SrBi2O6 (space group P4_2/mnm, No. 136), spin-unpolarized by r2SCAN meta-GGA => density 7.38 g/cm³, cohesive energy 3.97 eV/atom, states at Fermi level 0.04 per eV per atom
K2ZnSiO4 (space group Pca2_1, No. 29) by the study of doping limits (r2SCAN, against HSE06's band edges) => n-type doping limit below the conduction-band bottom 1.22 eV
Ca2YSbO6 (space group R-3, No. 148) by r2SCAN meta-GGA => shear modulus 77 GPa, Young's modulus 196 GPa
Ti3Mo3B4 (space group Amm2, No. 38) by r2SCAN meta-GGA => shear modulus 193 GPa, Young's modulus 462 GPa
chalcopyrite ZnSiP2 (space group I-42d) by the study of doping limits (r2SCAN+rVV10, against HSE06's band edges) => p-type doping limit above the valence-band top -0.07 eV, n-type doping limit below the conduction-band bottom -0.07 eV, lower doping limit -0.07 eV
NaB6 (space group Pm-3m) by r2SCAN meta-GGA => volume 10.2 Å³ per atom
NaGdO2 (space group R-3m) by r2SCAN meta-GGA => volume 14.3 Å³ per atom [experimental value: NaGdO2 (I41/amd): volume 14.28 Å³/atom (diffraction)]
AuSi15C16 (space group Cm, No. 8) by r2SCAN meta-GGA => bulk modulus 220 GPa
Bi2MgTe4 (space group R-3m, No. 166) by r2SCAN meta-GGA => volume 33.7 Å³ per atom
ZrTiIr (space group Pnma, No. 62), (013)-oriented surface by r2SCAN meta-GGA => work function 3.90 eV
BaCo2P2 (space group I4/mmm), (001) surface by r2SCAN meta-GGA => work function 1.94 eV
wurtzite-kesterite Ag2ZnSiS4 by DD-RSH-CAM with spin-orbit coupling => calculated excess of the least direct gap over the band gap by DD-RSH-CAM 0.13 eV